Computed values

crystal & space group & system & experiment & theory & remark & result \\
\hline
B1 ScS & - & - & band gap = 0 eV (a metal, no gap) & BLYP & - & theoretical band gap 0.00 eV \\
hexagonal CrN (11-20) surface & P-6m2, no. 187 & 5.3 Å film & - & PBE & doubtful: it includes the strain energy of another functional's geometry & specific surface energy 2.51 J/m^2 \\